[DFT (r2SCAN)] La4SnTe3 (space group Cmmm): computed band-gap energy = 0.00 eV
[hybrid DFT (HSE06)] TlBiSe2 (space group R-3m): computed band-gap energy = 0.50 eV
[hybrid DFT (HSE06)] PbSiTeO6 (space group P312): computed band-gap energy = 4.03 eV
[r2SCANh] Fe2SiO4 olivine: computed band-gap energy = 2.00 eV
[hybrid DFT (HSE06)] ordered BeGeSb0.5P1.5 (space group C2): computed band-gap energy = 1.05 eV
[hybrid DFT (HSE06)] BeAu2SiTe4 (space group I-4): computed band-gap energy = 1.02 eV
[r2SCAN+rVV10] NaLiZnS2 (space group P3m1): computed band-gap energy = 2.48 eV; vs experiment: NaLiZnS2 (alloy, P-3m1): band gap = 3.41 eV (UV-Vis transmission)
[r2SCANh] SmSbO4 (space group P-1) (remark: 4f levels left out): computed band-gap energy = 4.20 eV
[r2SCAN+rVV10] Fe3Co7 (space group C2/m): computed band-gap energy = 0.00 eV
[DFT (r2SCAN)] YZr3Ir2 (space group Fd-3m): computed band-gap energy = 0.00 eV
[hybrid DFT (HSE06)] Ti2VO5 (space group Cmcm): computed band-gap energy = 0.00 eV
[hybrid DFT (HSE06)] SrMg3SiN4 (space group Cm): computed band-gap energy = 3.07 eV; vs experiment: SrMg3SiN4 (tetragonal, UCr4C4-type, I41/a): optical gap = 3.9 eV
[G0W0 with spin-orbit coupling] BaMgF4 (space group Cmc21): computed band-gap energy = 11.55 eV; vs experiment: optical gap = 9.5 eV (absorption onset from transmission and excitation spectra)
[hybrid DFT (HSE06)] Hg3SeS2 (space group Cc): computed band-gap energy = 0.14 eV
[hybrid DFT (HSE06)] MgScAlO4 (space group Imma): computed band-gap energy = 6.02 eV
[DFT (r2SCAN)] Ge3Se4 (space group C2/m): computed band-gap energy = 0.00 eV
[hybrid DFT (HSE06)] Rb2PdF6 (space group Fm-3m): computed band-gap energy = 4.58 eV
[GW (G₀W₀@r2SCAN)] CaMg2F6 (space group C2/m): computed band-gap energy = 12.16 eV
[DFT (r2SCAN)] La4CoSn (space group F-43m): computed band-gap energy = 0.00 eV
[hybrid DFT (HSE06)] CdPo (space group F-43m) (remark: without spin-orbit coupling): computed band-gap energy = 0.18 eV
[hybrid DFT (HSE06)] SrBON (space group P21/c): computed band-gap energy = 4.77 eV
[hybrid DFT (HSE06)] Tb2V2O7 (space group Fd-3m) (remark: 4f levels left out): computed band-gap energy = 2.00 eV
[DD-r2SCANH with spin-orbit coupling] Ag2SiO3 (space group P212121): computed band-gap energy = 2.85 eV
[hybrid DFT (HSE06)] CuMn2(PO4)3 (space group P-1): computed band-gap energy = 2.33 eV
[hybrid DFT (HSE06)] MgTe (space group F-43m): computed band-gap energy = 3.27 eV; vs experiment: band gap = 3.5 eV (quoted in the Experimental column of Table 1)
[hybrid DFT (HSE06)] ZrNb3O6 (space group R-3): computed band-gap energy = 1.94 eV
[DFT (r2SCAN)] Pt2ZrIn (space group Fm-3m): computed band-gap energy = 0.00 eV
[hybrid DFT (HSE06)] Lu3CuO6 (space group P-1): computed band-gap energy = 2.02 eV